First-principles data

formula & space group & system & functional & result & observed \\
\hline
chalcopyrite cadmium silicon diarsenide & - & - & r2SCAN+rVV10 & elongation of the Wulff polyhedron 1; equilibrium crystal shape (ECS) flatness 1; percentage of total facet area from the dominant form in the equilibrium morphology 52 %; weighted surface energy of the Wulff shape 0.79 J m-2; formation energy of a 5 nm nanoparticle -0.037 eV per atom; equilibrium morphology sphericity 0.927 & - \\
Ca2Mg7 & R-3m & - & r²SCAN & D_calc 1.70 g cm⁻³; E_hull (compound itself excluded from the hull) 28 meV atom⁻¹; cohesive energy (E_coh) 1.85 eV per atom; density of states at the Fermi energy 0.52 per eV per atom & - \\
Ti6C5 & C2/m & - & r²SCAN & bulk modulus B 215 GPa & - \\
Cu32Cd15CoO64 & P1 & - & r2SCAN+U & D_calc 6.72 g cm⁻³; E_hull (compound itself excluded from the hull) 12 meV atom⁻¹ & - \\
Y2HfO5 & Cmcm & chlorine interstitial & r2SCAN, against HSE06's band edges & donor ionisation energy (EC − ED) 4.28 eV; acceptor level above the VBM 1.51 eV; energy separation between the deepest defect level and the nearest band edge 1.51 eV & - \\
mercury thioindate thiospinel & - & - & HSE06 & calculated Eg 1.5 eV & band gap = 2.0 eV (spinel, 300 K, direct, optical) \\
zinc aluminate spinel & Fd-3m & - & r2SCAN+rVV10 & bulk modulus B 216 GPa & bulk modulus = 201.7 GPa (normal spinel, high-pressure powder X-ray diffraction) \\
6H-Ba3Fe2WO9 & - & - & r²SCAN & heat of formation -2.6 eV per atom & - \\